Simulation summary

We ran r2SCAN on Sn$_2$Ge$_5$Si [P3m1] (-1.5% uniaxial strain along [0001]) and found that its lattice constant a is 4.165 Å, its lattice constant c is 13.43 Å, its density is 5.175 g/cm³, its mean distance to the nearest neighbour is 2.481 Å, its shortest distance from Sn to its first shell of neighbours is 2.562 Å and its longest distance from Sn to its first shell of neighbours is 2.647 Å.
We ran r2SCAN on AlGa$_2$NAs$_2$ [Imm2] (+1.5% uniaxial strain along [100]) and found that its lattice constant a is 3.761 Å, its lattice constant b is 3.775 Å, its lattice constant c is 15.35 Å, its density is 5.033 g/cm³, its mean distance to the nearest neighbour is 2.226 Å and its shortest distance from Al to its first shell of neighbours is 2.037 Å.
When Mg$_2$ZnN$_2$ [I4/mmm] (at 8 GPa) is calculated with r2SCAN, the lattice constant a is 3.050 Å, the lattice constant c is 12.00 Å, the density is 4.224 g/cm³, the mean distance to the nearest neighbour is 1.938 Å, the shortest distance from Zn to its first shell of neighbours is 1.815 Å and the longest distance from Zn to its first shell of neighbours is 1.815 Å.
When InAlN$_2$ [P3m1] (+0.5% biaxial strain in the (11-20) plane) is calculated with r2SCAN, the lattice constant a is 3.318 Å, the lattice constant c is 5.484 Å, the density is 5.417 g/cm³, the mean distance to the nearest neighbour is 1.954 Å, the shortest distance from In to its first shell of neighbours is 2.102 Å and the longest distance from In to its first shell of neighbours is 2.192 Å.
When CdZn4Se4Te [Imm2] (at 1.5 GPa) is calculated with HSE06, the lattice constant a is 4.104 Å, the lattice constant b is 4.123 Å, the lattice constant c is 29.23 Å, the density is 5.490 g/cm³, the mean distance to the nearest neighbour is 2.496 Å and the shortest distance from Se to its first shell of neighbours is 2.464 Å.
When rock-salt PbTe [Fm$\bar{3}$m] (+3.6% uniaxial strain along [111]) is calculated with r2SCAN, the lattice constant a is 6.564 Å, the density is 7.874 g/cm³, the mean distance to the nearest neighbour is 3.282 Å, the shortest distance from Pb to its first shell of neighbours is 3.282 Å, the longest distance from Pb to its first shell of neighbours is 3.282 Å and the mean transverse strain is -1.163 %. Experiment gives unstrained PbTe (Fm-3m) a density of 8.16 g/cm³ (given as specific gravity). Experiment gives unstrained PbTe (rocksalt, Fm-3m) a = 6.468 Å (300 K).
When As$_2$Se$_3$ [C2/m] is calculated with r2SCAN+D3(BJ), the lattice constant a is 13.64 Å, the lattice constant b is 3.730 Å, the lattice constant c is 9.489 Å, the density is 5.338 g/cm³, the mean distance to the nearest neighbour is 2.480 Å and the β of the conventional cell is 94.89 °. As measured, it has a = 13.37, b = 3.73, c = 9.31 Å (powder, diffraction, on the paper's own axes). As measured, As2Se3 (amorphous, glass) has a density of 4.64 g/cm³.
When NiAs-type MgSe is calculated with r2SCAN, the lattice constant a is 3.841 Å, the lattice constant c is 6.404 Å, the density is 4.191 g/cm³ and the mean distance to the nearest neighbour is 2.735 Å. Experimentally, MgSe (rock salt, Fm-3m) has a density of 4.21 g/cm³.
When CdZnSn2As4 [I-4] (at 4.5 GPa) is calculated with r2SCAN, the lattice constant a is 5.862 Å, the lattice constant c is 11.68 Å, the density is 5.916 g/cm³ and the mean distance to the nearest neighbour is 2.477 Å.
We ran r2SCAN+D3(BJ) on MgAl$_2$S$_4$ [R$\bar{3}$m] and found that its lattice constant a is 3.672 Å, its lattice constant c is 36.53 Å, its density is 2.412 g/cm³ and its mean distance to the nearest neighbour is 2.253 Å.
We ran r2SCAN on Ba$_2$ZrNbO$_6$ [Fm$\bar{3}$m] (at 4 GPa) and found that its lattice constant a is 8.242 Å, its density is 6.581 g/cm³, its mean distance to the nearest neighbour is 2.208 Å, its shortest distance from Zr to its first shell of neighbours is 2.099 Å, its longest distance from Zr to its first shell of neighbours is 2.099 Å and its change in volume is -2.173 %.
When Y$_3$Ru$_2$Au [P4/mmm] is calculated with r2SCAN, the lattice constant a is 3.438 Å, the lattice constant c is 10.50 Å, the density is 8.909 g/cm³, the mean distance to the nearest neighbour is 2.954 Å, the shortest distance from Y to its first shell of neighbours is 2.911 Å and the longest distance from Y to its first shell of neighbours is 3.438 Å.